DFT results

When ordered MoReS0.5Se3.5 (space group P3m1) is calculated with r2SCAN+rVV10, the average DOS within approximately ±0.4 eV of the Fermi level is 0.571 states/eV per atom. When ordered In0.5Ga1.5BiN3 (space group P31m) is calculated with r2SCAN+rVV10, the average DOS within approximately ±0.4 eV of the Fermi level is 0.056 states/eV per atom. When Mg2Sr (space group Cmcm) is calculated with optB88-vdW, the average DOS within approximately ±0.4 eV of the Fermi level is 0.683 states/eV per atom. We ran PBEsol on Sn4Cu3Ag7Pd2 (space group Pm) (-3.6% [001] uniaxial strain, lateral dimensions fixed) and found that its average DOS within approximately ±0.4 eV of the Fermi level is 0.308 states/eV per atom and its longitudinal stress in uniaxial tension (+) or compression (−) is -6.474 GPa. When Ta3ZrC4 (space group C2/m) is calculated with PBE, the average DOS within approximately ±0.4 eV of the Fermi level is 0.288 states/eV per atom. We ran RPBE on MnGa (space group Pm-3m) (remark: not the ground state; doubtful) and found that its average DOS within approximately ±0.4 eV of the Fermi level is 0.847 states/eV per atom. When Sn6Mn6Mg (space group P6/mmm) is calculated with LDA, the average DOS within approximately ±0.4 eV of the Fermi level is 0.671 states/eV per atom, the electron spin polarization in an energy window around EF is -22.75 % and the largest local magnetic moment (spin contribution) is 2.193 μ_B. As measured, it has an ordered moment of 2.29 μB (single crystal, for Mn, 5 K, single-crystal neutron diffraction). We ran PBE on TaZrHf2O8 (space group Pmm2) (-1% (001) biaxial strain) (remark: doubtful) and found that its average DOS within approximately ±0.4 eV of the Fermi level is 0.301 states/eV per atom. When ordered MoTe0.5Se0.5 (space group P3m1) is calculated with rev-vdW-DF2, the average DOS within approximately ±0.4 eV of the Fermi level is 0.690 states/eV per atom. We ran r2SCAN on ordered Ta0.5Nb0.5Co2 (space group P-6m2) (spin polarisation off) and found that its average DOS within approximately ±0.4 eV of the Fermi level is 1.341 states/eV per atom. We ran PBE on ZrW5N6 (space group P-31m) and found that its average DOS within approximately ±0.4 eV of the Fermi level is 0.434 states/eV per atom. We ran PBEsol on zeta-Fe2N-type ditungsten carbide (ε_[001] = +1.6%, uniaxial) and found that its average DOS within approximately ±0.4 eV of the Fermi level is 0.472 states/eV per atom, its total energy per atom referenced to zero strain is 3.941 meV/atom and its longitudinal stress in uniaxial tension (+) or compression (−) is 6.635 GPa.